Crystal & Space group & Case & Functional & Remark & Result & measured \\
\hline
InBP$_{2}$ & P3m1 & - & MACE-MPA-0 (machine-learned potential) & without LO-TO splitting & top optical phonon 584 cm-1 & - \\
(110) PtVSi surface & F$\bar{4}$3m & d$_{slab}$ = 6.1 Å & DFT (PBEsol) & - & net moment 0.23 μB/atom & - \\
(010) ordered NbAs$_{0.5}$P$_{0.5}$ surface & Imm2 & d$_{slab}$ = 3.4 Å & PW91 & doubtful: it includes the strain energy of another functional's geometry & surface energy 1.79 J/m2 & - \\
ordered In$_{0.6}$Al$_{0.4}$As$_{0.6}$Sb$_{0.4}$ & Cm & - & HSEsol & - & calculated gap between filled and empty levels 0.175 eV & - \\
(010) Zn$_{2}$MgO$_{3}$ surface & Imm2 & d$_{slab}$ = 19.6 Å & r2SCAN meta-GGA & - & ionization energy 6.27 eV & - \\
orthorhombic platinum silicide & - & $\mathrm{O_{i}}$ (q = 0) defect, 32-atom host supercell, Pt-rich regime & r2SCAN meta-GGA & doubtful: it includes the strain energy of another functional's geometry & defect formation energy -0.23 eV & - \\
SnPbI$_{6}$ & R3 & isolated sheet, 1-layer slab & DFT-LDA & doubtful: it includes the strain energy of another functional's geometry & energy of formation -0.71 eV/atom & - \\
MgZnO2 & R-3m & neutral Mg-on-Zn antisite, under -1.5% of biaxial strain in the (0001) plane ({111} on the underlying cubic axes), 28-atom cell & HSE06+D3(BJ)-ATM & - & calculated widest gap near the Fermi level 4.742 eV; calculated gap between filled and empty levels 4.742 eV & Mg0.5Zn0.5O (alloy): band gap 4.5 eV (film) \\
GeO2 & I4/mmm & - & DFT-LDA & - & volume 12.5 Å³/atom & GeO2 (P42/mnm): volume 9.22 Å³/atom (diffraction) \\
gallane & Fd$\bar{3}$m & - & DFT (PBEsol) & - & volume 12.2 Å³/atom & - \\
CaRuO3 & Pnma & (100) surface, 11.1 Å film & MACE-MPA-0 (machine-learned potential) & - & surface energy 1.16 J/m2 & - \\
(110) Li$_{3}$Cl$_{2}$I surface & I4/mmm & d$_{slab}$ = 5.5 Å & PBE0@PBE & - & electron affinity 1.06 eV & - \\